Computed values

Crystal; Space group; System; Theory; Remark; Result; experiment
AlGa3Sb4; I-42m; -; r2SCAN+rVV10; -; energy of formation -0.21 eV per atom; -
GdYAl2O6; Pmn21; (010) surface; r2SCAN; -; surface energy 1.66 J/m²; -
corundum-type Mg4O9Ta2; P-3c1; -; HSE06; -; "calculated least direct gap 6.03 eV; calculated band gap with spin-orbit coupling 5.97 eV; density 6.20 g/cm³; energy above competing phases -28 meV/atom"; -
O5V2; P21/c; -; r2SCAN+U, of the electrons alone, at long wavelengths; -; "birefringence 0.397; refractive index 2.274"; O5V2 (Pmmn): refractive index 2.42
Bi2O9Se2(111); P-1; -; r2SCAN; -; surface energy 0.18 J/m²; -
Li2PdSi; F-43m; -; r2SCAN, harmonic; -; "lowest optical phonon at Γ (negative if imaginary) by r2SCAN 202 cm⁻¹; highest phonon at Γ without the LO shift by r2SCAN 454 cm⁻¹; lowest phonon among the waves that double the cell (negative if imaginary) by r2SCAN 88 cm⁻¹; most imaginary phonon (negative, or 0 if there is none) by r2SCAN 0 cm⁻¹; top of the phonon spectrum by r2SCAN 472 cm⁻¹; mean phonon frequency by r2SCAN 275 cm⁻¹"; -
C2NbZr; P4/nmm; -; r2SCAN; -; volume 12.1 Å³ per atom; -
BrNTi; P4/nmm; -; r2SCAN; -; energy of formation -1.57 eV per atom; -
312 MAX phase C2SnTi3; -; -; Meep, on r2SCAN; -; "wire grid's extinction ratio at 248 nm 30.2 dB; wire grid's transmittance at 248 nm 48 %"; -
sanmartinite (O4WZn); -; -; r2SCANh; without LO-TO splitting; top optical phonon 923 cm⁻¹; highest zone-centre phonon 906.9 cm⁻¹ (Raman scattering)
BeGa2N4Sn; I-42m; -; r2SCAN+rVV10; -; net moment 0.00 μB per atom; -
Cu3Sn2Si3P6; I-43m; (100) surface; PBEsol; -; surface energy 1.03 J/m²; -
AsBa5K2Sb3; Cmcm; -; an independent-particle absorption spectrum (r2SCAN, shifted to HSE06's gap); -; "photon energy at which absorption reaches 1 per μm 1.21 eV; long-wave birefringence by independent particles 0.170; spread of the onset of absorption between polarisations 0.72 eV; long-wave refractive index by independent particles 2.86; electronic permittivity by independent particles 8.18; limiting solar efficiency of a film 50 nm thick 13.4 %"; -
RuPtAl2; P4/mmm; -; r2SCAN; -; "shear modulus 105 GPa; Young's modulus 271 GPa"; -
Be3GeNi5Si; R3m; -; r2SCAN; -; net moment 0.00 μB per atom; -
Cd2Ga2Ni3Pd; P4/mmm; -; PBEsol; -; bulk modulus 149 GPa; -
As6BeZn8; Cmm2; -; r2SCAN; -; "shear modulus 36 GPa; Young's modulus 93 GPa"; -
BaI2; Fm-3m; -; G₀W₀@r2SCAN (with r2SCAN's spin-orbit coupling added); -; "calculated least direct gap by G0W0 with spin-orbit coupling 5.68 eV; calculated excess of the least direct gap over the band gap by G0W0 with spin-orbit coupling 0.00 eV"; -
rock-salt LuTe(100); -; -; r2SCAN; -; work function 3.31 eV; -
Lu2Sc2SiBiTe2; Cmmm; -; r2SCAN; -; energy of formation -1.08 eV per atom; -
GaInSeTe; R3m; donors: 5, acceptors: 5, bias: 0.3; HSE06 with spin-orbit coupling, on the junction's k-mesh; -; calculated band gap of the junction's crystal, with spin-orbit coupling 1.29 eV; -
Hf3Se4Te2(10-10); P31m; -; r2SCAN+rVV10; -; surface energy 0.83 J/m²; -
ClF6O2P; C2/c; -; HSE06; -; calculated least direct gap 3.72 eV; -
AsBa2BiF5Tl; P3m1; -; HSE06 with spin-orbit coupling; -; "share of the conduction edge's spins on one axis in HSE06 50 %; spin splitting at the conduction edge in HSE06 137 meV; band gap with spin-orbit coupling in HSE06 0.56 eV; share of the valence edge's spins on one axis in HSE06 50 %; spin splitting at the valence edge in HSE06 8 meV; linear coefficient of the valence edge's spin splitting in HSE06 0.29 eV Å"; -
CaP; P-62m; -; r2SCAN; -; net moment 0.00 μB per atom; -
Co2InP; Pmmn; -; PBEsol; -; calculated band gap 0.00 eV; -
Ba4Ni3O9; P321; temperature: 300; Boltzmann equation in PET-OMat, on a structure that the potential relaxed and DFT didn't; -; "mean lattice thermal conductivity at 300 K by the Boltzmann equation in a learned potential 1.17 W/(m K); lattice thermal conductivity in its best direction at 300 K by the Boltzmann equation in a learned potential 1.64 W/(m K); lattice thermal conductivity in its worst direction at 300 K by the Boltzmann equation in a learned potential 0.94 W/(m K); ratio of the best direction's lattice thermal conductivity to the worst's at 300 K by the Boltzmann equation in a learned potential 1.74; mean lattice thermal conductivity with one isotope of each element at 300 K by the Boltzmann equation in a learned potential 1.18 W/(m K); mean width of the phonons, as a share of their frequency, at 300 K by the Boltzmann equation in a learned potential 7.58 %"; -
BaHfN3Y; C2/c; -; HSEsol; -; net moment 0.00 μB per atom; -
AlGaTa3; Cmmm; spin-orbit: if heavy; the Boltzmann equation for a metal (r2SCAN, scaled by Ziman's formula, with PBEsol's spin-orbit correction); -; phonon-limited resistivity at 77 K by Ziman's formula in r2SCAN, with any correction for spin-orbit coupling 3.09 μΩ cm; -
CuO2Y; P63/mmc; -; r2SCAN+U; -; "lattice thermal conductivity along a at 300 K by the Boltzmann equation in r2SCAN+U 17.48 W/(m K); lattice thermal conductivity along b at 300 K by the Boltzmann equation in r2SCAN+U 17.48 W/(m K); lattice thermal conductivity along c at 300 K by the Boltzmann equation in r2SCAN+U 27.94 W/(m K); lattice thermal conductivity in its best direction at 300 K by the Boltzmann equation in r2SCAN+U 27.94 W/(m K); free path beyond which half of the heat is carried at 300 K by the Boltzmann equation in r2SCAN+U 174.4 nm; mean lattice thermal conductivity with one isotope of each element at 300 K by the Boltzmann equation in r2SCAN+U 21.33 W/(m K)"; -
Cd3Na2O6Sn; Fddd; -; r2SCAN; -; energy of formation -1.58 eV per atom; -
B8CdTi5; P-6m2; -; r2SCAN; -; "density 5.18 g/cm³; energy above competing phases 17 meV/atom; cohesive energy 6.24 eV/atom; states at Fermi level 0.17 per eV per atom"; -